C4H8Br4STe (P-1): theory against experiment

Volume
- calculated, r2SCAN+rVV10: 16.01 Å³/atom
- experiment: 16.05 Å³/atom (100 K, diffraction)